indium gallium aluminum nitride InGaAlN3 (#156) by PBEsol => directional harmonic mean hole mass ⟨1/mh*⟩⁻¹ 0.563 m_0
lithium scandium gallium sulfide Li3ScGa2S6, freestanding sheet by r²SCAN+rVV10 => formation enthalpy -1.2 eV atom⁻¹
W2Mo2SeTe7 (#156), -3% biaxial strain parallel to (0001) by HSE06@PBE => calculated VBM–CBM gap 0.9 eV
Mg2CdZnO4 (P4/mmm) by PBE (remark: doubtful: the gap is so narrow that the bands may be inverted) => directional harmonic mean hole mass ⟨1/mh*⟩⁻¹ 0.624 m_0
tin magnesium oxide Sn3MgO4 (#38), +0.8% biaxial strain parallel to (001) by PBE0@PBE => calculated smallest direct gap 3.625 eV
gamma-CuBr (#216) by PET-OMat-S (machine-learned potential) => average volume per atom 23 Å^3/atom [measured: volume 23.03 Å³/atom (diffraction)]
Ca3SiSe (#74), -1% biaxial strain parallel to (001) by MACE-MPA-0+D3(BJ) (machine-learned potential) (remark: without LO-TO splitting) => highest optical phonon frequency at Γ 246 cm^-1
copper scandium aluminum oxide CuSc2Al3O8 (#1) by MACE-MPA-0 (machine-learned potential) (remark: doubtful) => lowest optical-branch frequency at the BZ center (negative for an imaginary mode) 56.53 cm^-1